We ran r²SCAN on FeNi2Ge3 (Pnma) and found that its calculated energy gap is 0.00 eV.

We ran HSE on B4O5S (P1) and found that its calculated energy gap is 5.57 eV.

When FeInO$_{5}$Pt (Cm, no. 8) is calculated with r²SCAN+U, the calculated energy gap is 1.46 eV.

When HIrO$_{2}$ (Pnma, no. 62) is calculated with r²SCAN+rVV10, the calculated energy gap is 1.68 eV.

We ran r²SCAN on Gd$_{2}$IrO$_{5}$ (P4/ncc, no. 130) and found that its calculated energy gap is 0.00 eV.

We ran r²SCAN on MgMoO$_{6}$Pt (I4$_{1}$/amd, no. 141) and found that its calculated energy gap is 1.09 eV.

We ran r²SCAN on Sc7Ni3P3S5 (Pm) and found that its calculated energy gap is 0.00 eV.

Experimentally, Sb2SeTe2 (R-3m) has a band gap of 0.34 eV (296 K, optical transmission). When tetradymite-type Sb$_{2}$SeTe$_{2}$ (R-3m, no. 166) is calculated with HSE (remark: without spin-orbit coupling), the calculated energy gap is 0.35 eV.

When Ti2ON2 (C2/m) is calculated with r²SCANh, the calculated energy gap is 1.45 eV.

When FeNaS$_{2}$ (I-42d, no. 122) is calculated with HSE, the calculated energy gap is 2.48 eV.

When GaN$_{2}$Ti$_{4}$ (Cmcm, no. 63) is calculated with r²SCAN, the calculated energy gap is 0.00 eV.

When O$_{6}$TiW$_{2}$ (P2$_{1}$/c, no. 14) is calculated with r²SCAN, the calculated energy gap is 0.00 eV.